Computed values

Task: estimate the hybrid DFT (HSE06) result for Si1 Ta3 (Pm-3m) (remark: doubtful: it includes the strain energy of another functional's geometry).
Answer: ΔH$_{f}$ -0.23 eV/atom
Experimentally, Si1 Ta3 (P42/n) has a formation enthalpy of -36.9 kcal/mol (298 K).

Q: What does DFT (r2SCAN) give for Cu1 Pd1 Sr2 (R3m) (-1% (11-20) biaxial strain)?
A: The cell volume per atom is 31.9 A^3/atom.

Q: What does DFT (r2SCAN) give for Se4 W2 Zn1 (Fd-3m)?
A: The density of states within about 0.4 eV of the Fermi energy is 0.782 states/eV per atom.

Q: What does DFT (PBEsol) give for Au2AgAl (P4/mmm)?
A: The compression modulus is 141 GPa.

Task: estimate the DD-RSH-CAM result for Al2 Ga1 N4 Sc1 (Cm) (-2% strain applied along the [001] axis).
Answer: calculated electronic band gap 4.89 eV

Q: What does DFT (r2SCAN) give for Bi2 Rh1 (C2/m) (remark: doubtful)?
A: The density of states within about 0.4 eV of the Fermi energy is 0.677 states/eV per atom.

Task: estimate the hybrid DFT (HSE06) result for Co2 Ge1 Nb1 Si1 Ta1 (I-4).
Answer: ΔH$_{f}$ -0.49 eV/atom

Q: What does PET-OMAD-S (machine-learned potential) give for Si3 Sr1 Zn1 (I4mm)?
A: The compression modulus is 69 GPa.

Task: estimate the hybrid DFT (HSE06) result for Ag1 S6 Sb3 (C2/m).
Answer: calculated smallest valence-to-conduction band gap at the same k-point 0.623 eV

Task: estimate the PBEsol+SOC result for Fe1 Ga1 Mn2 (F-43m) (-3% (001) biaxial strain).
Answer: magnetic moment per atom 1.27 μ_B/atom
Measurements on unstrained Fe1 Ga1 Mn2 (tetragonal Heusler (D0_22-type), I4/mmm) find a saturation moment per atom of 0.1775 μB (5 K, magnetometry).

Task: estimate the hybrid DFT (HSE06) result for GaBP2 (P-4m2) (+0.5% uniaxial strain along [001]).
Answer: calculated electronic band gap 1.17 eV

Task: estimate the PET-OMat-S (machine-learned potential) result for Ta2Nb2VN5 (P-6m2) (remark: without LO-TO splitting).
Answer: maximum zone-center phonon frequency (no LO-TO splitting) 658 1/cm

Q: What does DFT (r2SCAN) give for Al2 N5 Sc2 Y1 (R3m) ((0001) plane strained biaxially by +3%, remaining dimensions unchanged)?
A: The calculated electronic band gap is 0.66 eV.

Q: What does DFT (PBEsol) give for Cd1 S4 Se2 Zn5 (P3m1) (at 0.5 GPa)?
A: The lowest ω$_{opt}$(Γ) (< 0 if imaginary) is 30.96 1/cm, the one-third of the trace of the high-frequency dielectric tensor is 6.570 and the long-wavelength refractive index n$_{∞}$ averaged over polarisation directions is 2.563.

Task: estimate the DFT (PBEsol) result for ScAlWO6 (P312) (remark: doubtful: two programs disagree under PBEsol).
Answer: mean κ$_{lat}$ (T = 300 K) 6.319 W/m-K, lattice thermal conductivity κ$_{⊥}$ (normal to c) at 300 K 6.388 W/m-K and κ$_{l}$,avg (300 K, no isotope scattering) 6.336 W/m-K

Q: What does r2SCAN+D3(BJ) give for Pt1 S3 Sn1 Te1 (Cm)?
A: The cell volume per atom is 22.9 A^3/atom.

Q: What does r2SCAN+D3(BJ)-ATM+SOC give for Cl1 I5 P3 Rh3 (P31m)?
A: The ΔH$_{f}$ is -0.57 eV/atom.

Q: What does DFT (PBEsol) give for Al1 Cd1 S1 Sb1 (R3m)?
A: The compression modulus is 55 GPa.

Q: What does SOGGA11 give for As4 Hf3 Rh4 Ti1 (P-43m) (remark: doubtful)?
A: The static dielectric constant ε$_{0}$ is 24.2.

Task: estimate the vdW-DF3-opt2 result for Fe2 Si2 Y1 (I4/mmm) (remark: without LO-TO splitting).
Answer: maximum zone-center phonon frequency (no LO-TO splitting) 428 1/cm

Task: estimate the PET-OMAD-S (machine-learned potential) result for Ca1 In2 Mg1 (Fm-3m).
Answer: compression modulus 39 GPa

Task: estimate the DFT (r2SCAN) result for Ag1 Cu1 V10 (C2/m).
Answer: mean bond length at the Ag site for 14-fold coordination 2.802 Å and mean bond length at the Cu site for 14-fold coordination 2.787 Å

Q: What does PET-MAD-S 1.6 (machine-learned potential) give for Pb4SSeTe2 (Pmm2)?
A: The ΔH$_{f}$ is -0.58 eV/atom.

Q: What does DFT (PBEsol) give for ordered ZrSe$_{0.5}$S$_{0.5}$ (Imma)?
A: The lowest ω$_{opt}$(Γ) (< 0 if imaginary) is 40.95 1/cm.